compound  space group  system  method  remark  result  lab value
UO2(IO3)2 (011)  P2_1/c, #14  I termination above O, from the bulk band edges  HSE  -  IP 7.9 eV  -
Rb3Tl2I5  C2/m, #12  thallium vacancy (V_Tl)  r2SCAN+rVV10 with HSE06 band edges  further charges may be stable  acceptor ionization energy (0/−) 0.85 eV; (0/−) charge transition level below the CBM 2.95 eV  -
CaTa2O6  Pnma  (010) surface, ending in half a plane of CaO2 over O  r²SCAN  -  γ_surf 1.2 J/m^2  -
Cu2CdGeSe3S  Cm  -  r²SCAN  -  hull distance 9 meV per atom; cohesive energy 3.35 eV atom⁻¹; volumetric mass density 5.43 g/cm^3  -
SrMg2N2  P-3m1, #164  carbon atom occupying a nitrogen lattice site (C_N)  r2SCAN with HSE06 band edges  -  no. of unpaired electrons for defect charge +3 0.00; no. of unpaired electrons for defect charge +2 1; no. of unpaired electrons for defect charge +1 2; no. of unpaired electrons for defect charge 0 1; no. of unpaired electrons for defect charge -1 0.00  -
Y2Mn2B2C (001)  C2/m, #12  Y termination above B  r²SCAN  -  γ_surf 1.4 J/m^2  -
SrV2O6  C2/m, #12  lithium atom occupying a strontium lattice site (Li_Sr)  r2SCAN with HSE06 band edges  further charges may be stable; The perfect crystal gains by a distortion that a defect or a carrier set off in another calculation, so it is probably unstable at 0 K, and these numbers are for the undistorted form  (2+/+) charge transition level above the VBM 1.33 eV; (2+/+) charge transition level below the CBM 2.67 eV; (+/−) charge transition level above the VBM 1.35 eV; (+/−) charge transition level below the CBM 2.64 eV  -
orthorhombic SrSnO3  Pnma  N on O's site, site 8d at 0.22 0.54 0.72  r2SCAN with HSE06 band edges  -  zero-phonon line for hole capture in charge state -1 2.43 eV; d_FC (hole capture, initial charge state -1) 0.96 eV; mean energy of the phonons coupled to hole capture by a centre of charge -1 50 meV; lower bound on the HR factor for hole capture at charge -1 19.4; classical hole capture barrier from the configuration coordinate diagram (initial charge -1) 0.56 eV; emission peak energy for radiative hole capture in charge state -1 1.47 eV  -
KNa2CuO2 (110)  I4mm, #107  half a layer of Na termination above KCuO2  r²SCAN  -  γ_surf 0.5 J/m^2  -
NiSb2F8 (11-1)  C2/c, #15  half a layer of F termination above Sb, from the bulk band edges  r2SCAN+U  -  IP 8.7 eV  -
m-HfO2  -  pair made of a silicon atom occupying a hafnium lattice site and a nitrogen atom occupying an oxygen lattice site (Si_Hf–N_O)  PBE0  some electrons of N_O–Si_Hf(-2) may be the host's own; some electrons of N_O–Si_Hf(-3) may be the host's own  (2−/3−) charge transition level above the VBM 5.88 eV  -
Mg6Ge2Si  Immm  (110) surface, ending in 3 Mg over Ge2Si  r²SCAN  -  shift of the outer Mg atoms toward the vacuum, relative to the slab midplane -0.18 Å  -
BeS (100)  P4_2/mnm, #136  Be termination above S, from the bulk band edges  HSE  -  CBM depth below vacuum 2.8 eV  -
ScTaO4  Pnc2, #30  oxygen vacancy (V_O), 4c lattice site at (0.19, 0.21, 0.29) in reduced coordinates  DD-RSH-CAM  further charges may be stable  (2+/+) charge transition level above the VBM 4.33 eV; (2+/+) charge transition level below the CBM 2.02 eV; (+/0) charge transition level above the VBM 5.03 eV; donor ionization energy (+/0) 1.32 eV  -
W3Al8  C2/m  (31-2) surface, ending in W3Al8 over W3Al8  r²SCAN  -  tensile surface stress τ averaged over in-plane directions 3.8 N/m  -
Ti6Ge5 (010)  Ibam, #72  half a layer of Ge termination above Ti  r²SCAN  -  tensile surface stress τ averaged over in-plane directions 2.5 N/m  -
Sr2NdTaO6  P21/c  Nd on Sr's site  r2SCAN with HSE06 band edges  further charges may be stable  free-to-bound emission linewidth at room temperature (hole capture in charge state 0) 0.64 eV  -
ZnGaAlO4  Imma, #74  europium atom occupying a zinc lattice site (Eu_Zn)  r2SCAN with HSE06 band edges  -  no. of unpaired electrons for defect charge +1 6; no. of unpaired electrons for defect charge 0 7  -
rutile GeO2  P42/mnm  Ga on Ge's site next to Si on Ge's site  HSE  -  binding energy E_b for E_F at the VBM (energy cost of separating the pair) 0.19 eV; binding energy E_b for E_F at midgap (energy cost of separating the pair) 0.05 eV; binding energy E_b for E_F at the CBM (energy cost of separating the pair) 0.05 eV; binding energy E_b for neutral pair from neutral constituents (energy cost of separating the pair) 0.16 eV  -
Cu2ZnSnSe3S  P1, #1  aluminum atom occupying a tin lattice site (Al_Sn)  r2SCAN with HSE06 band edges  -  acceptor ionization energy (0/−) 0.03 eV; (0/−) charge transition level below the CBM 0.87 eV  -
SmCoGe  Pnma, #62  neutral cobalt vacancy (V_Co), Co-rich limit  r²SCAN  -  energy of formation with atoms fixed at their unrelaxed positions 0.60 eV; net magnetic moment change without the 4f contribution 1.1 μB  -
Zn0.65Mg0.35WO4  P2/c, #13  statistically disordered mixed crystal  r²SCAN  -  average nearest-neighbor distance d(Mg–O) 2.09 Å; average nearest-neighbor distance d(Zn–O) 2.10 Å  -
Zr2Ni2InSb (101)  I-42d, #122  half a layer of Ni termination above ZrSb  r²SCAN  -  γ_surf 1.9 J/m^2  -
Sb2Se3 (100)  P2_1/m, #11  Se termination above SbSe, from the bulk band edges  HSE  -  IP 5.0 eV  Sb2Se3 (orthorhombic, Pbnm setting, Pnma): ionisation energy 5.13 eV ((100) face, XPS valence band edge and secondary electron cut-off)
Ba4RhSbO8  Cmmm, #65  rhodium self-interstitial (Rh_i)  r2SCAN with HSE06 band edges  further charges may be stable  no. of unpaired electrons for defect charge +2 1  -
SrZn2(AsO4)2  P2_1/c, #14  interstitial hydrogen (H_i)  r2SCAN with HSE06 band edges  -  no. of unpaired electrons for defect charge +1 0.00; no. of unpaired electrons for defect charge 0 1; no. of unpaired electrons for defect charge -1 0.00  -
BeSiAsP (001)  Cc, #9  half a layer of AsP termination above BeSi, from the bulk band edges  r²SCAN  -  CBM depth below vacuum 4.4 eV  -
anhydrite (CaSO4)  -  gadolinium atom occupying a calcium lattice site (Gd_Ca)  HSE  4f levels left out  (+/−) charge transition level above the VBM 5.47 eV; (+/−) charge transition level below the CBM 2.62 eV; (−/3−) charge transition level above the VBM 6.27 eV; (−/3−) charge transition level below the CBM 1.82 eV  -
BiPS4  Ibca, #73  fluorine atom occupying a sulfur lattice site (F_S), 16f (0.1, 0.11, 0.5)  r2SCAN+rVV10 with HSE06 band edges  -  (+/−) charge transition level above the VBM 2.03 eV; (+/−) charge transition level below the CBM 0.25 eV  -
Bi2W2O9  Pbcn  Bi vacancy, in the growth that favours it most  r2SCAN with HSE06 band edges  further charges may be stable  E_form at the VBM (q = +3) 1.46 eV; E_form at the VBM (q = +2) 2.02 eV; E_form at the VBM (q = +1) 2.92 eV; E_form at the VBM (q = 0) 4.60 eV; E_form at the VBM (q = -1) 6.20 eV; E_form at the VBM (q = -3) 8.08 eV  -
Cu3VTe3S  R3m, #160  nitrogen atom occupying a sulfur lattice site (N_S), in the growth environment that most promotes this defect  r2SCAN with HSE06 band edges  -  energy of defect formation with the Fermi level at the gap centre 1.66 eV  -
Ca3TeO6  P21/c  C on O's site, site 4e at 0.26 0.73 0.43  r2SCAN with HSE06 band edges  -  PL FWHM (300 K, electron capture, initial charge +4) 0.76 eV  -